First-principles data

PET-OMAD-S (machine-learned potential) gives YTe (yttrium telluride) in P6_3/mmc, #194 a VRH shear modulus G of 28.58 GPa, a Young's modulus (Voigt–Reuss–Hill average) of 74.30 GPa and a total-energy difference E − E_P-6m2 of 12.02 meV/atom.

PET-OMat-S (machine-learned potential) predicts that ordered Sn0.375Si0.625 in R3m, #160 (+2% biaxial (0001) strain at constant perpendicular cell length) has a strain-induced change in total energy of 8.982 meV/atom and a ⟨σ∥⟩ (tension positive) of 2.659 GPa.

PET-MAD-S 1.6 (machine-learned potential) gives ordered Si0.5Ge0.5 in Pmm2, #25 (ε_biax = +3% in the (001) plane) a volume of 22.1 Å^3/atom.

PBEsol gives L10 MnPd in P4/mmm a largest single-site spin moment (m_max) of 3.793 μB. Experiment gives MnPd (CuAuI type, P4/mmm) an ordered moment of 4.4 μB (for Mn, 298 K, neutron diffraction).

PBEsol predicts that NaMoO2 in R-3m has a lattice constant a of 2.826 angstrom, a unit-cell edge length c of 17.73 angstrom, a density of 6.133 g/cm^3 and a mean nearest-neighbour distance of 2.160 angstrom. Experimentally, NaMoO2 (R-3m) has a = 2.92, c = 17.12 Å (α-NaFeO2 type).

PBEsol predicts that InLiOTe in Pmm2, #25 has a lowest zone-center optical phonon frequency (negative if imaginary) of 57.91 1/cm.

LDA gives BN in P-6m2, #187 (ε_biax = +3% in the (0001) plane) a volume of 9.1 Å^3/atom. As measured, unstrained BN (F-43m) has a volume of 5.91 Å³/atom (diffraction).

LDA+SOC gives a two-dimensional structure of LiBiBr4 (lithium bismuth bromide) a calculated Eg^dir of 2.185 eV.

PBE+D3 gives ordered In0.125Ga0.875Se0.5S0.5 in Cm, #8 a conduction-band effective mass of 0.14 m_0.

PBEsol gives AlBaBO3F2 in P-62c, #190 ([0001] axis strained uniaxially by -0.75%) (remark: doubtful) a hole effective mass mh* harmonically averaged over directions of 4.653 m_0.

PBEsol gives ThSi (thorium silicide) in P6_3/mmc, #194 ([0001] axis strained uniaxially by +1.5%) a lowest zone-center optical phonon frequency (negative if imaginary) of 54.81 1/cm.

PBEsol gives NiY2SiS6 in P4/mmm, #123 (remark: without LO-TO splitting) a highest phonon wavenumber at q = 0 (without LO–TO splitting) of 429 1/cm.

BLYP gives RuPdNi2Si8 in P4/mmm (remark: doubtful: it includes the strain energy of another functional's geometry) a formation energy per atom of -0.10 eV atom⁻¹.

LDA predicts that a sheet of LiGaI4 has an out-of-plane distance between the outermost atoms of 3.281 angstrom, a lattice constant a of 4.001 angstrom, a unit-cell parameter b of 6.880 angstrom and an avg. NN distance at the Ga site (6 neighbors) of 2.777 angstrom.

PBE predicts that WTiO4 (tungsten titanium oxide) in Cmmm, #65 has a formation energy per atom of -2.39 eV atom⁻¹.

PBE gives Sn2SbNbO6 in Pmm2, #25 (at the lattice parameters of Pb2SbNbO6) a density of states within about 0.2 eV of the Fermi energy of 0.229 states/eV per atom.

r²SCAN+D3(BJ) predicts that ordered Ge0.5Si0.5PCl in Pmm2, #25 has a density of 2.740 g/cm^3, a mean nearest-neighbour distance of 2.250 angstrom, a lattice constant a of 3.520 angstrom, a unit-cell parameter b of 3.566 angstrom, a unit-cell edge length c of 11.28 angstrom and an avg. NN distance at the P site (2 neighbors) of 2.181 angstrom.

LDA gives Cs2TaNbO6 in P4/mmm (remark: doubtful) a hole effective mass mh* harmonically averaged over directions of 0.548 m_0.

PBE+D3(BJ) predicts that CaCl2 (calcium chloride) in R-3m, #166 (at the lattice parameters of CdCl2) (remark: without LO-TO splitting) has a highest phonon wavenumber at q = 0 (without LO–TO splitting) of 285 1/cm.

PBE gives L10 AgAu a volume of 17.8 Å^3/atom.

PET-OMat-S (machine-learned potential) gives Ag2PbZrS4 (silver lead zirconium sulfide) in C2/m, #12 a volume of 23.4 Å^3/atom.

PET-OMat-S (machine-learned potential) gives PdPt3Ni4Si8 (palladium platinum nickel silicide) in Pm, #6 a volume of 13.8 Å^3/atom.

PET-OMAD-S (machine-learned potential) gives Pt in Fm-3m, #225 (at p = 8 GPa) a volume of 14.6 Å^3/atom. Measurements on Pt (Fm-3m) at ambient pressure find a volume of 15.08 Å³/atom (diffraction).

SevenNet-0 (machine-learned potential) predicts that FeCoF4 in Cmmm (-2.4% uniaxial strain along [010], other dimensions held) has a lowest zone-center optical phonon frequency (negative if imaginary) of 36.03 1/cm.